{"compound": "double perovskite LiBa2ReO6", "space_group": "Fm-3m", "method": "r²SCAN", "Hill shear modulus [GPa]": 48.82, "polycrystalline Young's modulus (Hill) [GPa]": 124.9, "elastic stiffness constant C11 [GPa]": 133.0, "elastic stiffness constant C12 [GPa]": 74.98, "elastic stiffness constant C44 [GPa]": 69.22}
{"compound": "Cd2SeTe", "space_group": "R-3m", "system": "+2.4% uniaxial strain along [0001], other dimensions held", "method": "WC", "D(E) averaged from about 0.2 eV below to about 0.2 eV above E_F [states/eV per atom]": 0.311, "mean carrier speed at the Fermi energy [10⁵ m/s]": 4.902}
{"compound": "rhombohedral MnWF6", "space_group": "R-3", "system": "biaxially strained by -1.6% in the (0001) plane", "method": "PBE", "average volume per atom [A^3/atom]": 16.1}
{"compound": "NaCl-type GaN", "method": "vdW-DF2", "average volume per atom [A^3/atom]": 10.8, "expt.": "GaN (P63mc): volume 11.52 Å³/atom (diffraction)"}
{"compound": "monoclinic HfMoS4", "space_group": "Pm", "system": "fixed WMoS4 cell", "method": "PBE+D3(BJ)", "average nearest-neighbour interatomic distance [angstrom]": 2.416, "mean distance d_avg of the 6 nearest atoms from the Hf site [angstrom]": 2.484}
{"compound": "orthorhombic Sr2HfZrO6", "space_group": "Amm2", "method": "PBEsol", "calculated minimum vertical band gap [eV]": 3.805}
{"compound": "cubic perovskite RbNiF3", "method": "RPBE", "ΔE_f [eV/atom]": -2.34}
{"compound": "hexagonal NbW3Se8", "space_group": "P-6m2", "method": "GFN1-xTB (tight binding)", "bulk modulus [GPa]": 54}
{"compound": "rocksalt InN", "method": "PBE", "crystal density [g/cm3]": 8.259, "average nearest-neighbour interatomic distance [angstrom]": 2.348, "cell length a [angstrom]": 4.697, "d_min(In–any atom) [angstrom]": 2.348, "expt.": "InN (P63mc): density 6.89 g/cm³ (298 K, Archimedean displacement)"}
{"compound": "orthorhombic CoGe2", "space_group": "Cmce", "system": "pressurized to 4 GPa", "method": "PET-OMAD-S (machine-learned potential)", "average volume per atom [A^3/atom]": 13.6}
{"compound": "rhombohedral Fe3SeO6", "space_group": "R3", "system": "fixed Fe3SO6 cell", "method": "rSCAN", "remark": "doubtful: the average over energy may be far from the value at the Fermi level itself, and can even change the other way", "D(E) averaged from about 0.2 eV below to about 0.2 eV above E_F [states/eV per atom]": 0.726, "near-E_F spin polarization [%]": -33.39}
{"compound": "h-BN", "system": "uniaxial [1-100] strain of +1.6%", "method": "rev-vdW-DF2", "min. optical phonon freq. at Γ (imag. as negative) [1/cm]": 33.29}